Simulation summary

At the DFT (PBE) level, CsSnI2Br perovskite (#123) (-2% [100] uniaxial strain) shows a computed VBM–CBM gap of 0.00 eV. When unstrained CsSnI2Br (phase not stated) is measured, the optical gap is 1.37 eV (Tauc plot).
At the DFT-LDA level, CoPdSi2 (#4) (+2.4% [100] uniaxial strain, lateral dimensions fixed) shows a computed VBM–CBM gap of 0.00 eV.
According to HSE06 hybrid DFT, Nb2TiVS8 (Cm) (+2% biaxial strain in the (001) plane) has a computed VBM–CBM gap of 0.00 eV.
According to r2SCAN meta-GGA, titanium (#225) (+0.8% [110] uniaxial strain) has a computed VBM–CBM gap of 0.00 eV. Measurements on unstrained Ti (hexagonal) find a band gap of 0 eV (a metal, no gap).
According to DFT (PBEsol), Zr2SiN4 (#160) (cell parameters taken from Ge2SiN4) has a computed VBM–CBM gap of 0.25 eV.
At the r²SCAN0 level, ZrTiO4 (P-4m2) shows a computed VBM–CBM gap of 4.98 eV. In experiments on ZrTiO4 (alloy, Pbcn), the band gap is 3.65 eV (diffuse reflectance at room temperature).
At the DFT (PBEsol) level, SnPb3TeSe3 (Cm) shows a computed VBM–CBM gap of 0.00 eV.
According to HSE06@PBE, SnSiO4 (#31) (+1.5% (100) biaxial strain, out-of-plane dimension fixed) has a computed VBM–CBM gap of 3.53 eV.
At the HSE06@PBE level, HZO (#12) shows a computed VBM–CBM gap of 5.47 eV.
According to DFT (PBE), Tl2As2SnS6 (#147) (biaxially strained by +2.4% in the (0001) plane) has a computed VBM–CBM gap of 0.77 eV. Experiment gives unstrained Tl2As2SnS6 (P-3) an optical gap of 1.68 eV (at an unstated temperature, by diffuse reflectance).
At the DFT (PBEsol) level, a nanosheet of InBiPI (remark: doubtful: the gap is so narrow that the bands may be crossed or inverted) shows a computed VBM–CBM gap of 0.05 eV.
According to HSE06 hybrid DFT, Sc3Ga3WO12 (#146) has a computed VBM–CBM gap of 4.63 eV.
At the TPSS level, Ta3VO10 (Pm) shows a computed VBM–CBM gap of 1.05 eV.
According to HSE06@PBE, InAlO3 (#155) has a computed VBM–CBM gap of 3.90 eV.
At the WC level, ZrSSe (#156) shows a computed VBM–CBM gap of 0.36 eV. In experiments on ZrSSe (alloy, P-3m1), the band gap is 1.32 eV (optical absorption).
At the HSE06 hybrid DFT level, TiGe2O6 (#5) (cell parameters taken from TiSi2O6) shows a computed VBM–CBM gap of 6.03 eV.
According to HSE06@PBE, tantalum pentoxide (#25) (biaxially strained by -3% in the (001) plane) has a computed VBM–CBM gap of 4.03 eV. Experiment gives Ta2O5 (phase not stated) a band gap of 4.0 eV (n-type).
At the HSE06@PBE level, Zn2GeSiN4 (P21) (-2% uniaxial strain along [100]) shows a computed VBM–CBM gap of 3.94 eV.
At the GW (G0W0@PBE) level, GeSi3O8 (#12) shows a computed VBM–CBM gap of 6.16 eV.
At the HSE06 hybrid DFT level, Cd3SSeTe (#156) (cell parameters taken from Hg3SSeTe) shows a computed VBM–CBM gap of 0.79 eV.
At the HSE06@PBE level, a nanosheet of W2SSe3 shows a computed VBM–CBM gap of 2.08 eV.
At the GW (G0W0@PBE) level, tetragonal lead titanate (#99) (biaxially strained by +3% in the (001) plane) shows a computed VBM–CBM gap of 3.10 eV.
According to HSE06 hybrid DFT, Cd2SSe (I212121) has a computed VBM–CBM gap of 1.76 eV.
According to SCAN, Mo4S3Se5 (#6) has a computed VBM–CBM gap of 0.86 eV.